Cd2Si2As3P in C2, electrons
functional: HSE06+SOC
S at carrier concentration 1e+18 cm⁻³ and T = 900 K: -575 uV/K
S at carrier concentration 1e+19 cm⁻³ and T = 900 K: -384 uV/K
S at carrier concentration 1e+20 cm⁻³ and T = 900 K: -229 uV/K
S at carrier concentration 1e+21 cm⁻³ and T = 900 K: -113 uV/K

MgCd4S5 in R3m
functional: r2SCAN and r2SCAN+rVV10
highest longitudinal-optic (LO) polar mode frequency: 394 1/cm

NaNpO2(CO3) in Pmn2_1
functional: r²SCAN
V/N: 14.2 Å³ per atom
lab value: volume 14.16 Å³/atom (diffraction)

Ni3Ga7 in Im-3m, hole-type charge carriers
functional: r2SCAN+SOC
remark: The undoped crystal's own electrons and holes change the coefficient by 10 μV/K or more up to 10²¹ per cm³ at 300 K, up to 10²¹ at 600 K and up to 10²¹ at 900 K, and the second set's often at heavier doping and lower temperature too. Those values, of which some even have their sign reversed, hang on the overlap, and on giving electrons and holes the same relaxation time. HSE06 gives these bands no gap
S at carrier concentration 1e+18 cm⁻³ and T = 600 K: -7 uV/K
S at carrier concentration 1e+19 cm⁻³ and T = 600 K: -7 uV/K
S at carrier concentration 1e+20 cm⁻³ and T = 600 K: -7 uV/K
S at carrier concentration 1e+21 cm⁻³ and T = 600 K: -10 uV/K